Simulation summary

At the GFN1-xTB (tight binding) level, ordered Ga0.25Al0.75P0.5As0.5 in Pmm2, orthorhombic shows an average volume per atom of 22 Å³/atom.
According to PBEsol, Pd3Ag in Pm-3m (-0.75% biaxial strain in the (001) plane) has an average volume per atom of 15 Å³/atom.
According to r2SCAN, Ga2Se2Te in I4_1md, tetragonal (-1% uniaxial strain along [001]) has an average volume per atom of 29 Å³/atom. In experiments on unstrained Ga2Se2Te (I41md), the volume is 28.26 Å³/atom (diffraction).
According to SevenNet-l3i5 (machine-learned potential), In2TaAlB8 in P6/mmm has an average volume per atom of 12 Å³/atom.